First-principles data

We ran DFT-PBE on Heusler FeCo2Ge (Fm-3m) (7.5 GPa) and found that its unit-cell edge length a is 5.664 Å, its calculated density is 9.003 g/cm³, its avg. NN distance r_NN is 2.453 Å, its shortest Ge nearest-neighbour distance is 2.453 Å, its longest center-to-vertex distance in the Ge coordination polyhedron is 2.453 Å and its relative change in volume ΔV/V_0 is -3.662 %. As measured, FeCo2Ge (Fm-3m) at ambient pressure has a = 5.743 Å. When Sn3SiO8 (C2/m) (biaxial ε_∥ = -1%, (001) plane) is calculated with DFT-PBEsol, the volume per atom is 10.9 Å³/atom. When Al3GaO6 (Cm) (biaxially strained by +4.5% in the (010) plane, cell otherwise fixed) is calculated with DFT (r2SCAN), the total energy per atom referenced to zero strain is 54.43 meV/atom and the direction-averaged in-plane stress σ_ip (positive for tension) is 18.16 GPa. We ran optB88-vdW on ZrW3TiC5 (R3m) (3 GPa) and found that its calculated band-gap energy is 0.00 eV. When MgCdZn2Te4 (Cm) (biaxial ε_∥ = -0.75%, (001) plane) is calculated with DFT (LDA), the volume per atom is 30.0 Å³/atom. When ZrTa4C5 (R-3m) (+3% biaxial strain in the (0001) plane) is calculated with DFT-PBEsol, the unit-cell edge length a is 3.262 Å, the length of lattice vector c is 38.03 Å, the calculated density is 12.44 g/cm³, the avg. NN distance r_NN is 2.260 Å, the shortest C nearest-neighbour distance is 2.246 Å and the longest center-to-vertex distance in the C coordination polyhedron is 2.328 Å. When SnTiN2Cl2 (Pmm2) is calculated with PBE+D3(BJ) (remark: doubtful), the effective mass of electrons is 0.79 m₀. When MgCd3 (P-6m2) is calculated with RPBE, the stiffness matrix element C33 is 65.08 GPa, the stiffness matrix element C44 is 10.85 GPa, the Voigt-Reuss-Hill Poisson ratio ν_VRH is 0.369, the isotropic aggregate V_P is 2.837 km s⁻¹, the v_t (polycrystal) is 1.290 km s⁻¹ and the θ_D from elastic constants is 152.0 K. When Ti2NbTaSi4 (Pmmm) (biaxial ε_∥ = +1.6%, (010) plane) is calculated with DFT-PBE, the longest center-to-vertex distance in the Si coordination polyhedron is 2.979 Å and the ε_zz (z normal to the (010) plane) is -1.452 %. When Pb3SiGe4 (P3m1) is calculated with DFT-PBEsol, the N(E) within ~0.2 eV of E_F is 0.157 states/eV per atom. We ran DFT-PBE on FePt2Al (P4/mmm) and found that its maximum local spin moment is 2.820 μB. We ran HSE06@PBE on AlB2P3 (P3m1) (+1% axial strain in the [0001] direction) and found that its calculated lowest direct bandgap is 2.246 eV. When WSnTe4 (P3m1) is calculated with DFT (LDA), the N(E) within ~0.2 eV of E_F is 0.714 states/eV per atom. When zinc blende CdS (biaxial ε_∥ = +1.5%, (111) plane) is calculated with DFT-PBE (remark: without LO-TO splitting), the ω_max(Γ) is 211 cm⁻¹. Experimentally, CdS (F-43m) has a highest zone-centre phonon of 246 cm⁻¹ (film, 4.1 nm, 100 K, in situ resonant Raman). When Si3Ge3N8 (P-6) is calculated with DFT-PBEsol, the volume per atom is 11.4 Å³/atom. When Sc3InN4 (Cmmm) (-2% axial strain in the [001] direction) is calculated with DFT-PBE, the longest center-to-vertex distance in the In coordination polyhedron is 2.374 Å and the strain averaged over the two transverse directions is 0.432 %.